DFT results

Calculations on rutile GeO2 (P42/mnm) (+1% uniaxial deformation along [001]) with PET-OMat-S+D3(BJ) (machine-learned potential) yield a total energy per atom referenced to zero strain of 1.184 meV per atom and a σ (uniaxial, tension positive) of 3.873 GPa.
Calculations on Sc4YN5 (C2/m) with optB88-vdW (remark: doubtful: it includes the strain energy of another functional's geometry) yield a formation energy per atom of -2.3 eV atom⁻¹.
Calculations on PdCo3 (Pm-3m) with MACE-MPA-0 (machine-learned potential) yield an average volume per atom of 12 A^3/atom.
Calculations on TeMoO6 (Cmmm) with HSE06@PBE yield a calculated lowest direct bandgap of 2.190 eV.
Calculations on ZrMoN2 (P-6m2) ((0001) biaxial strain, ε = +0.5%) with PBE yield an electronic DOS in a window of about ±0.2 eV centered on the Fermi energy of 0.537 states/eV per atom and an average v_F of 2.714 10⁵ m/s.
In the lab, ZnTe (zincblende, F-43m) shows a static permittivity of 10.1 (single crystal). With PBEsol, we obtain for hexagonal ZnTe (P63mc) (remark: doubtful) a static ε_r of 11.
Calculations on tungstenite (WS2) (P63/mmc) (-1.5% uniaxial deformation along [11-20]) with GFN1-xTB (tight binding) (remark: doubtful: it relaxed to a cell whose proportions differ from the given one's by over 8%) yield a CBM effective mass of 0.84 mₑ.
With r²SCAN+D3(BJ), we obtain for AlB3As4 (Imm2) (pressurized to 1.5 GPa) a maximum distance from As to its first-shell neighbors of 2.135 angstrom and a relative change in volume ΔV/V_0 of -1.466 %.
With PBE, we obtain for MgZnO2 (Pm) ((010) biaxial strain, ε = +1%) an average volume per atom of 12 A^3/atom.
Calculations on PbCaSb4O12 (P-31m) with HSE06@PBE yield a calculated band gap of 3.6 eV.
Calculations on Cu5Co3 (Im-3m) with EAM (force field) yield an average volume per atom of 12 A^3/atom.
Measurements on TiFe (Pm-3m) find a volume of 13.18 Å³/atom (diffraction). Calculations on B2 TiFe with PBEsol yield an average volume per atom of 12 A^3/atom.